MoTe2 [P-62c] by vdW-DF-cx => density 7.45 g/cc [measured: MoTe2 (hexagonal, P63/mmc): density = 7.7 g/cm³ (298 K)]
ZrAs2 [I4/mcm], (112) surface by r2SCAN meta-GGA => γ_surf 1.17 J m⁻²
Hf5ZrS8 [Cm] by r2SCAN meta-GGA => theoretical bandgap 0.00 eV
Li2CaNi3O8 [P4332], (100) surface, on: anion by r2SCAN meta-GGA => E_ads(H) on an anion -2.34 eV
ReSb5O12(SO4)4 [R3] by r2SCAN+rVV10 => shear elastic modulus 48 GPa, tensile modulus 110 GPa
RaLa2SnOS [P4/nmm] by r2SCAN+rVV10 => atomic volume 29.5 Å³ per atom
half-Heusler YPtSb by r2SCAN meta-GGA => density 9.44 g/cc, E_hull (compound itself excluded from the hull) -173 meV/atom, cohesive energy (E_coh) 5.47 eV per atom
Re17OsGeAs41 [Cm] by HSE06 hybrid DFT => theoretical bandgap 0.00 eV
Hf3Sn2O8 [P21/c] by r2SCAN meta-GGA => bulk elastic modulus 69 GPa
InAl(BO3)2 [C2] by r2SCAN meta-GGA => theoretical E_g (direct) 3.26 eV
InP [P42/mnm] by r2SCAN+rVV10 => enthalpy of formation -0.27 eV per atom [measured: InP (F-43m): formation enthalpy = -22 kcal/mol]
Ba2GaTaO6 [Fm-3m] by r2SCAN meta-GGA => enthalpy of formation -3.02 eV per atom
Sc2ZrC2Bi2 [R-3m] by r2SCAN+D4 => enthalpy of formation -0.71 eV per atom
SrZnO2 [P-4m2] by HSE06 hybrid DFT => theoretical bandgap 1.25 eV [measured: SrZnO2 (Pnma): band gap = 3.95 eV (nanostructure, optical absorption edge)]
MnFeNi4Rh2 [P4mm] by r2SCAN meta-GGA (remark: the magnetic order is undecided) => site magnetic moment (max.) 3.93 Bohr magnetons, magnetisation μ_0M 0.88 T, modulus of the electron spin polarization P(E_F) 61 %, magnetic energy difference ΔE = E_other − E_FM (lowest-energy other order) -2 meV per magnetic atom
AlVMoO7 [P-1] by r2SCAN meta-GGA => enthalpy of formation -2.55 eV per atom